Simulation summary

ScIr3 in P4/mmm, No. 123; r²SCAN; mean atomic volume: 15 Å^3/atom
LiY2PO6 in P21/c, No. 14; r²SCAN; mean atomic volume: 10 Å^3/atom
K2HgFe2O5 in P2/c, No. 13; r2SCAN+U; mean atomic volume: 17 Å^3/atom
FeBrCl2 in C2/m, No. 12; r2SCAN+rVV10; mean atomic volume: 24 Å^3/atom
Ba2AgFeO6 in Fm-3m, No. 225; r2SCAN+U; mean atomic volume: 13 Å^3/atom
BiAlO3 in R3m, No. 160; r²SCAN; mean atomic volume: 11 Å^3/atom
LiFeAs in I-4m2; r²SCAN; mean atomic volume: 17 Å^3/atom; vs expt.: LiFeAs (P4/nmm): volume 14.94 Å³/atom (100 K, diffraction)
Rb2NbVBr6 in P-6m2; r2SCAN+U+rVV10; mean atomic volume: 30 Å^3/atom
CoPtTe4 in C2/m; r2SCAN+rVV10; mean atomic volume: 24 Å^3/atom
cubic perovskite SrSiO3; r²SCAN; mean atomic volume: 10 Å^3/atom; vs expt.: SrSiO3 (C2/c): volume 14.87 Å³/atom (293 K, diffraction)
MgZr5V4F30 in P-1, No. 2; r2SCAN+U; mean atomic volume: 16 Å^3/atom
LuMn2SiC in Cmcm, No. 63; r²SCAN; mean atomic volume: 13 Å^3/atom
LuZnScTe4 in Imma; r2SCAN+rVV10; mean atomic volume: 31 Å^3/atom
VC2 in P6/mmm, No. 191, no spin; GGA-PBE; mean atomic volume: 8 Å^3/atom
NiScF6 in R-3; r2SCAN+U; mean atomic volume: 13 Å^3/atom
La8Mn3Fe4O24 in R-3, No. 148; r2SCAN+U; mean atomic volume: 12 Å^3/atom